{"formula": "NbO2", "sg": "C2/m", "case": "(100) surface, 6.2 Å film", "xc": "GGA-PBE", "workfunction [eV]": 2.9}
{"formula": "TiPtSi", "sg": "Pnma", "case": "neutral Si on the Ti site, 24-atom cell, from the pure elements", "xc": "r2SCAN+rVV10", "remark": "doubtful: it includes the strain energy of another functional's geometry", "formation energy E_f [eV]": 4.1}
{"formula": "ordered W0.5Mo0.5C (10-10) surface", "sg": "P-3m1", "case": "5.1 Å film", "xc": "GGA-PBEsol", "remark": "doubtful: it includes the strain energy of another functional's geometry", "surface formation energy [J m⁻²]": 2.8}
{"formula": "ordered Hf0.5Zr0.5O2 (110) surface", "sg": "I41/a", "case": "3.6 Å film", "xc": "GGA-PBEsol", "surface formation energy [J m⁻²]": 1.0}
{"formula": "ordered P2Se2.5S0.5", "sg": "Cm", "xc": "PBE+D3(BJ)", "density [g cm⁻³]": 4.437, "⟨dNN⟩ [Å]": 2.356, "lattice constant a [Å]": 12.91, "lattice constant b [Å]": 3.540, "lattice parameter c [Å]": 9.034, "angle between the a and c axes of the conventional cell [deg]": 93.31}
{"formula": "PtSn4", "sg": "Ccce", "case": "(001) surface, 12.8 Å film", "xc": "GGA-PBEsol", "workfunction [eV]": 4.3, "experiment": "PtSn4 (orthorhombic PtSn4, Ccce): work function 4.7 eV (film, (010) face, photoemission secondary electron cut-off)"}
{"formula": "Ta2NbP3", "sg": "C2", "case": "Ti replacing Ta (site 1 of 2), 1 in 10", "xc": "r²SCAN", "lattice constant a [Å]": 3.324, "lattice constant b [Å]": 17.26, "lattice parameter c [Å]": 3.317, "mean distance between the dopant and its 6 nearest neighbours [Å]": 2.521, "ΔV/V (per-atom volumes) [%]": -0.051}
{"formula": "ordered W0.5Mo0.5Si2 (010) surface", "sg": "Cmmm", "case": "11.7 Å film", "xc": "GGA-PBEsol", "DOS within ~0.2 eV of EF [states/eV per atom]": 0.398}
{"formula": "Co2NiSi6 (100) surface", "sg": "I4/mmm", "case": "3.8 Å film", "xc": "r2SCAN+rVV10", "workfunction [eV]": 4.8}
{"formula": "Ge2Sc2Te5", "sg": "P-3m1", "case": "neutral Te vacancy (next to 6 Ge), 36-atom cell, from the pure elements", "xc": "PET-OMAD-S (machine-learned potential)", "remark": "doubtful: it includes the strain energy of another functional's geometry", "formation energy E_f [eV]": 2.3}
{"formula": "Ga5AlP3As3", "sg": "P1", "case": "neutral As on the P site (site 1 of 3), 36-atom cell", "xc": "GGA-PBEsol", "mean outward displacement of first-shell atoms from the defect site [Å]": 0.064, "displacement d_max of the most displaced host atom [Å]": 0.069}
{"formula": "In2NP", "sg": "P3m1", "case": "neutral Li interstitial, 36-atom cell", "xc": "GGA-PBEsol", "displacement d_max of the most displaced host atom [Å]": 0.199}
{"formula": "Ca2NiH4", "sg": "Cmmm", "case": "Pb substituting for Ca, 1 in 8", "xc": "GGA-PBEsol", "lattice constant a [Å]": 6.971, "lattice constant b [Å]": 6.911, "lattice parameter c [Å]": 7.027, "mean distance between the dopant and its 8 nearest neighbours [Å]": 2.769, "ΔV/V (per-atom volumes) [%]": 1.240}
{"formula": "CdIn3 (0001) surface", "sg": "P63/mmc", "case": "8.1 Å film", "xc": "GGA-PBE", "workfunction [eV]": 3.9}
{"formula": "Sc2Al (10-10) surface", "sg": "P63/mmc", "case": "8.4 Å film", "xc": "DFT-LDA", "theoretical VBM–CBM gap [eV]": 0.0}
{"formula": "Fe8S4Te3Se", "case": "sheet", "xc": "GGA-PBEsol", "remark": "doubtful", "workfunction [eV]": 4.8}